Simulation summary

DFT (PBEsol) predicts that rhombohedral LaPdCu₄ intermetallic (#160) (external pressure of 12 GPa) has a volume of 14.3 Å³ per atom.
DFT (PBE) gives rhombohedral gallium chromium oxide (GaCrO₃) (#161) (at the lattice parameters of InCrO₃) a largest spin moment on one atom of 2.540 μB.
DFT (PBE) gives rhombohedral ordered In₀.₂Al₀.₈P (#160) (-3% strain along [0001], no Poisson relaxation) a lowest optical phonon at the zone centre (negative if imaginary) of 51.38 cm⁻¹.
DFT (PBE) predicts that alpha-GeTe (#160) (-2.4% biaxial strain parallel to (0001)) (remark: without LO-TO splitting) has a highest zone-center phonon of 149 cm⁻¹. Experiment gives unstrained GeTe (rhombohedral, R3m) a highest zone-centre phonon of 122 cm⁻¹ (A1 mode, Raman).
DFT-LDA gives orthorhombic barium strontium zirconium oxide (BaSrZr₂O₆) (#38) (uniaxial strain ε = +1.2% along [001]) a hole mass (harmonic mean over directions) of 1.326 m_e.
GLLB-SC predicts that monoclinic Cd5 Hg1 S1 Te5 (#8) has an electron effective mass of 0.08 electron masses.
r2SCAN meta-GGA predicts that hexagonal ordered Ni₂Ge₀.₅Si₀.₅ (#187) has a lattice constant a of 3.926 Å, a lattice constant c of 4.986 Å, a density of 8.371 g/cm³ and a mean distance to the nearest neighbour of 2.327 Å.
PBE+D3(BJ) predicts that rhombohedral hafnium titanium selenide (Hf₂TiSe₆) (#148) (uniaxial strain ε = +2.4% along [112̄0]) has a mean transverse strain of -0.462 %.
SevenNet-l3i5 (machine-learned potential) predicts that trigonal MnFe₂Ni₉ intermetallic (#164) (+1.5% biaxial strain parallel to (0001)) has an energy relative to the unstrained cell of 5.693 meV/atom and a mean in-plane stress, positive in tension of 5.317 GPa.
r2SCAN meta-GGA predicts that C54 TiGe₂ (remark: doubtful) has a density of states at the Fermi level of 0.331 states/eV per atom.
DFT (PBEsol) gives tetragonal thallium gallium antimonide (TlGaSb₂) (#115) a volume of 32.4 Å³ per atom.
HSE03 predicts that trigonal As2 K2 S6 Sn1 (#147) (+1.5% strain along [112̄0], no Poisson relaxation) has a calculated band gap of 1.82 eV. Measurements on unstrained As2 K2 S6 Sn1 (P-3) find a band gap of 1.89 eV (powder, diffuse reflectance).